Task: estimate the HSE12s result for SrCd2Bi2 (C2/m) (on the lattice of SrZn2Bi2).
Answer: calculated energy band gap 0.23 eV

Task: estimate the SevenNet-l3i5 (machine-learned potential) result for hexagonal-diamond germanium (under biaxial strain of -1.2% in the (11-20) plane).
Answer: cell volume per atom 23.6 Å³/atom
Experiment gives unstrained Ge (Fd-3m) a volume of 22.63 Å³/atom (298 K, diffraction).

Task: estimate the r2SCAN+D3(BJ) result for LaBaTe2 (R-3m) (under biaxial strain of +2% in the (0001) plane).
Answer: density of electronic states g(E) within roughly 0.2 eV on either side of the Fermi level 0.523 states/eV per atom, mean Fermi speed 5.131 10⁵ m/s, elastic strain energy 5.220 meV per atom and avg. in-plane stress (+ = tension) 1.106 GPa

Q: What does hybrid DFT (HSE06) give for Cd2Pb2SeSTe2 (Pm)?
A: The calculated energy band gap is 0.74 eV.

Q: What does DFT (r2SCAN) give for AlInNSb (P222_1) (remark: doubtful: it relaxed to a cell whose proportions differ from the given one's by over 8%)?
A: The density of electronic states g(E) within roughly 0.2 eV on either side of the Fermi level is 0.423 states/eV per atom.

Q: What does DFT (PBEsol) give for W2Ta (Cmcm) (constrained to the TaNb2 lattice)?
A: The lowest q = 0 optical phonon frequency ν_opt (minus sign if imaginary) is 108.7 1/cm.

Task: estimate the GFN1-xTB (tight binding) result for Pt3NbS6Se2 (P3m1).
Answer: cell volume per atom 15.9 Å³/atom

Q: What does DFT (r2SCAN) give for Zn2Cd2MgO5 (R3m) (under biaxial strain of -2% in the (10-10) plane) (remark: without LO-TO splitting)?
A: The highest Γ-point phonon frequency is 642 1/cm.

Q: What does hybrid DFT (HSE06) give for Li2RaGeSe4 (I-42m) (+1.6% biaxial strain in the (001) plane)?
A: The calculated energy band gap is 2.42 eV.

Q: What does hybrid DFT (HSE06) give for ZnPb3STe2Se (Pm) (uniaxially strained by +2.4% along [001])?
A: The calculated lowest direct bandgap is 1.296 eV, the elastic strain energy is 1.399 meV per atom and the σ (uniaxial, tension positive) is 0.580 GPa.

Task: estimate the optB88-vdW result for Si7C (P-4m2) (ε_biax = +1% in the (001) plane, all other strains zero).
Answer: density of electronic states g(E) within roughly 0.2 eV on either side of the Fermi level 0.026 states/eV per atom, elastic strain energy 2.506 meV per atom and avg. in-plane stress (+ = tension) 2.147 GPa

Task: estimate the DFT (PBEsol) result for Cr3Rb3Te5S (Cm).
Answer: cell volume per atom 28.1 Å³/atom

Task: estimate the rVV10 result for TaWS4 (P1).
Answer: cell volume per atom 19.2 Å³/atom

Task: estimate the r2SCAN+D3(BJ) result for Sn3HfZn4O12 (P-1) (remark: doubtful: it includes the strain energy of another functional's geometry).
Answer: ΔE_mix vs. Pnma ZnHfO3 and Pnma ZnSnO3 0.031 meV per atom

Task: estimate the HSE06+D3(BJ) result for Ti3SSe5 (P3m1).
Answer: C33 64.15 GPa, C44 25.74 GPa and Poisson's ratio from the Hill-averaged bulk and shear moduli 0.186

Q: What does DFT (LDA) give for Sn2PbGeSe2Te2 (Pm) (remark: doubtful: it includes the strain energy of another functional's geometry)?
A: The ΔE_mix vs. P21/m SnGeSeTe and P21/m SnPbSeTe is 20.68 meV per atom.

Q: What does PET-MAD-S 1.6+D3(BJ) (machine-learned potential) give for SrSc2S4 (I422) (remark: doubtful: the cell is unstable against strain in DFT)?
A: The C11 is 63.70 GPa, the C12 is 11.29 GPa, the C13 is 13.64 GPa, the C33 is 131.3 GPa and the C44 is -2.78 GPa.

Q: What does PET-MAD-S 1.6+D3(BJ) (machine-learned potential) give for KFrBr2 (R-3m) (constrained to the FrKI2 lattice) (remark: without LO-TO splitting)?
A: The highest Γ-point phonon frequency is 85 1/cm.

Task: estimate the rev-vdW-DF2 result for Ga5InAs6 (Pmm2) (constrained to the InGa5P6 lattice).
Answer: calculated energy band gap 0.84 eV

Q: What does BEEF-vdW give for PbCdSn2Se4 (P2/m) (-0.8% biaxial strain in the (001) plane)?
A: The lowest q = 0 optical phonon frequency ν_opt (minus sign if imaginary) is -28.03 1/cm.

Task: estimate the r2SCAN+D3(BJ) result for Hf3S2Se2Te2 (P3m1).
Answer: E_form -1.46 eV per atom

Task: estimate the HISS result for Ni6VTa (Cmmm) (ε = +3% along [100], all other strain components zero).
Answer: density of electronic states g(E) within roughly 0.2 eV on either side of the Fermi level 0.295 states/eV per atom, elastic strain energy 12.20 meV per atom and σ (uniaxial, tension positive) 11.36 GPa

Q: What does DFT (r2SCAN) give for Si6GeCSn4 (C2)?
A: The average bond length from Ge to its 4 closest atoms is 2.587 Å and the average bond length from C to its 4 closest atoms is 2.129 Å.

Task: estimate the WC result for MnCrTa (Imma).
Answer: magnetization M 0.34 μ_B/atom